rhombohedral AlScYLaO<sub>6</sub> in R3, -1.5% strain applied along the [11-20] axis | PBEsol (remark: doubtful) | CBM effective mass 3.10 m_e
tetragonal Co<sub>5</sub>W<sub>4</sub>Nb in P4/mmm | HSE06 | atomic volume 13.1 Å3/atom
La4AgS7 in C2/m, +2.4% biaxial strain in the (010) plane, other dimensions held | r²SCAN (remark: doubtful: a missing or small moment may come from starting with too little spin, or none) | near-Fermi-level density of states (DOS, window half-width ≈ 0.4 eV) 0.060 states/eV per atom
orthorhombic Sr<sub>2</sub>GeO<sub>4</sub> in Fddd, +0.8% strain applied along the [100] axis | PET-OMAD-S+D3(BJ) (machine-learned potential) | atomic volume 15.5 Å3/atom
rhombohedral Cu<sub>4</sub>Co<sub>3</sub> in R3m | r²SCAN | near-Fermi-level density of states (DOS, window half-width ≈ 0.2 eV) 0.494 states/eV per atom | spin polarisation of the electronic states near the Fermi level -45.59 % | maximum local spin moment 1.921 μ_B
AgAlGeS4 in P1 | PBE0 (remark: doubtful: it includes the strain energy of another functional's geometry) | ΔE vs. I-4 order 102.5 meV/atom
rhombohedral CdK<sub>4</sub>As<sub>2</sub> in R-3m | r²SCAN | atomic volume 38.4 Å3/atom; vs observed: volume = 38.42 Å³/atom (diffraction)
K3AlF6 in I4/mmm | HSE06 (remark: doubtful) | orientationally averaged effective hole mass (harmonic average) 6.522 m_e